crystal; symmetry; case; theory; remark; calculated band gap [eV]; measured
MgCd₂Te₃; #156; -; HSE06@PBE; -; 1.67; -
CaHfAs₂; #166; +1% equibiaxial strain in (0001); SCAN; -; 0.00; -
MgNiO₂; #227; -; PBE; doubtful; 1.00; -
CuIn₂SnO₆; #187; +0.5% equibiaxial strain in (0001); PBEsol; -; 0.00; -
cubic KAlO₂; -; -; GW (G0W0@PBE); -; 5.27; -
TaWO₄; #187; +0.75% equibiaxial strain in (0001); PBEsol; -; 0.00; -
NaAg₃I₄; #215; +1.5% equibiaxial strain in (001), other strain components zero; GFN1-xTB (tight binding); -; 2.84; -
CuAu-ordered Ga₂PAs; -; uniaxial strain ∥ [001]: -0.5%; HSE06@PBE; -; 1.86; unstrained Ga2PAs (alloy, F-43m): band gap 2.0 eV (300 K)